In experiments on NiSi (Pnma), the volume is 12.10 Å³/atom (diffraction). vdW-DF2 gives B20 NiSi a volume of 12.4 Å³ per atom.
DFT (PBEsol) gives GaCo4La (Cmmm) a volume of 14.3 Å³ per atom.
r2SCAN meta-GGA gives CsBrF2 (C2/m) a volume of 31.1 Å³ per atom.
DFT (PBEsol) predicts that Au2TaMg (I4/mmm) has a volume of 17.3 Å³ per atom.
r2SCAN meta-GGA predicts that SnSi2 (I-4m2) (-2% (001) biaxial strain) has a volume of 24.0 Å³ per atom.
r2SCAN meta-GGA gives Sn2Ni2PbO7 (I4/mmm) (remark: not the ground state) a volume of 12.0 Å³ per atom.
rev-vdW-DF2 predicts that ScAgTe2 (R3m) has a volume of 28.7 Å³ per atom.
MS2 predicts that Y2CuGa (P4/mmm) has a volume of 21.6 Å³ per atom.
HSE06 hybrid DFT predicts that BiAuNa2 (Cmcm) has a volume of 27.1 Å³ per atom.
DFT (PBEsol) predicts that YCu2Al (R-3m) has a volume of 16.9 Å³ per atom.
PET-OMAD-S (machine-learned potential) predicts that Pd2MgCa2 (Immm) (+0.8% (001) biaxial strain) has a volume of 22.2 Å³ per atom.
DFT-LDA predicts that VTiSi2C4 (Pm) has a volume of 11.0 Å³ per atom.
r2SCAN meta-GGA predicts that Cu2GeSTeSe (P21) has a volume of 22.0 Å³ per atom.
DFT (PBEsol) gives eta-Hf3N2 (R-3m) (at 4.5 GPa) a volume of 13.4 Å³ per atom.
DFT (PBEsol) predicts that Ca2PdSe (R-3m) has a volume of 24.9 Å³ per atom.
BEEF-vdW predicts that Pt2Fe (C2/m) has a volume of 14.8 Å³ per atom.
DFT-LDA gives ordered Sc0.25Ga0.25Al0.5N (P3m1) a volume of 11.4 Å³ per atom.
DFT (PBEsol) gives ordered MgS0.8Se0.2 (I4/mmm) a volume of 17.9 Å³ per atom.
DFT (PBEsol) predicts that Ni2TaMg (Fm-3m) has a volume of 13.6 Å³ per atom.
r2SCAN meta-GGA predicts that ordered Ag2ZnIn0.5Ga0.5 (Cmmm) has a volume of 17.0 Å³ per atom.
PET-OMAD-S (machine-learned potential) predicts that ZnCd2Te3 (Imm2) has a volume of 32.0 Å³ per atom.
r2SCAN meta-GGA gives Mg7CaSe8 (F-43m) a volume of 27.3 Å³ per atom.
DFT (PBEsol) predicts that Zn2Rh3Ta (P4/mmm) has a volume of 14.1 Å³ per atom.
r2SCAN meta-GGA predicts that half-Heusler TaFeSb (F-43m) has a volume of 17.3 Å³ per atom.